Computed values

At the r²SCAN+rVV10 level, DySi3O (P-3m1) (temperature: 300) shows a κ$_{ph}$ ∥ c (300 K, BTE, r2SCAN) of 4.94 W/(m·K).

According to r2SCAN, Sr$_2$Sn (Pnma) (temperature: 300) has a κ$_{ph}$ ∥ c (300 K, BTE, r2SCAN) of 1.07 W/(m·K).

At the r2SCAN level, AlTiSbO6 (P42nm) (temperature: 300) shows a κ$_{ph}$ ∥ c (300 K, BTE, r2SCAN) of 16.39 W/(m·K).

According to r²SCAN+rVV10, claudetite I (arsenic(III) oxide) (temperature: 300) has a κ$_{ph}$ ∥ c (300 K, BTE, r2SCAN) of 3.55 W/(m·K).

At the r2SCAN level, actinium oxide (P$\bar{3}$m1) (temperature: 300) shows a κ$_{ph}$ ∥ c (300 K, BTE, r2SCAN) of 3.37 W/(m·K).

At the r2SCAN level, silica (C2/m) (temperature: 300) shows a κ$_{ph}$ ∥ c (300 K, BTE, r2SCAN) of 6.74 W/(m·K). Experiment gives SiO2 (quartz, P3121) a thermal conductivity of 12.6 W/(m K) (single crystal, along c, 298 K).

According to r2SCAN, ZnBeS2 (P-4m2) (temperature: 300) has a κ$_{ph}$ ∥ c (300 K, BTE, r2SCAN) of 20.74 W/(m·K).

At the r²SCAN+rVV10 level, Cs4GeSe4 (P-43n) (temperature: 300) shows a κ$_{ph}$ ∥ c (300 K, BTE, r2SCAN) of 0.42 W/(m·K).

According to r2SCAN, AgGaTeS (Cc) (temperature: 300) has a κ$_{ph}$ ∥ c (300 K, BTE, r2SCAN) of 1.28 W/(m·K).

At the r2SCAN level, half-Heusler TaFeSb (F$\bar{4}$3m) (temperature: 300) shows a κ$_{ph}$ ∥ c (300 K, BTE, r2SCAN) of 31.02 W/(m·K). In the lab, it shows a thermal conductivity of 8.8 W/(m K) (polycrystal, 295 K, laser flash).

According to r2SCAN, ZrSnO$_4$ (P2/c) (temperature: 300) has a κ$_{ph}$ ∥ c (300 K, BTE, r2SCAN) of 13.74 W/(m·K).

At the r2SCAN level, ZnSi$_7$P$_2$ (I$\bar{4}$m2) (temperature: 300, grain: 20) shows a κ$_{ph}$ ∥ c (300 K, BTE, r2SCAN) of 21.61 W/(m·K).

According to r2SCAN, Be$_2$Ge$_3$O$_8$ (P2$_1$/c) (temperature: 300) has a κ$_{ph}$ ∥ c (300 K, BTE, r2SCAN) of 11.79 W/(m·K).

At the r2SCAN level, AlLaBa3GeO8 (#7) (temperature: 300) shows a κ$_{ph}$ ∥ c (300 K, BTE, r2SCAN) of 1.28 W/(m·K).

According to r2SCAN, ZnBeSe$_2$ (P$\bar{4}$m2) (temperature: 300) has a κ$_{ph}$ ∥ c (300 K, BTE, r2SCAN) of 18.19 W/(m·K).

At the r2SCAN level, α-lithium oxide (temperature: 300) shows a κ$_{ph}$ ∥ c (300 K, BTE, r2SCAN) of 22.39 W/(m·K).

At the r2SCAN level, wurtzite beryllium sulfide (P6$_3$mc) (temperature: 300) shows a κ$_{ph}$ ∥ c (300 K, BTE, r2SCAN) of 115.94 W/(m·K).

At the r2SCAN level, ordered Ga$_{0.75}$Al$_{1.25}$O$_3$ (Cm) (temperature: 300) shows a κ$_{ph}$ ∥ c (300 K, BTE, r2SCAN) of 17.67 W/(m·K).

At the r2SCAN level, NaLuMg$_6$S$_8$ (R$\bar{3}$m) (temperature: 300) shows a κ$_{ph}$ ∥ c (300 K, BTE, r2SCAN) of 2.14 W/(m·K).

According to r2SCAN, chalcopyrite magnesium silicon phosphide (temperature: 300) has a κ$_{ph}$ ∥ c (300 K, BTE, r2SCAN) of 26.07 W/(m·K).

According to r2SCAN, ordered Mg$_{0.25}$Zn$_{0.75}$Sb (P2$_1$) (temperature: 300) has a κ$_{ph}$ ∥ c (300 K, BTE, r2SCAN) of 1.61 W/(m·K).

At the r²SCAN+rVV10 level, Rb2BaSnTe4 (P21212) (temperature: 300) shows a κ$_{ph}$ ∥ c (300 K, BTE, r2SCAN) of 0.33 W/(m·K).

According to r2SCAN, PaBeCSb (P4/nmm) (temperature: 300) has a κ$_{ph}$ ∥ c (300 K, BTE, r2SCAN) of 1.57 W/(m·K).

At the r²SCAN+rVV10 level, mercury sulfide (C2/c) (temperature: 300) shows a κ$_{ph}$ ∥ c (300 K, BTE, r2SCAN) of 1.49 W/(m·K).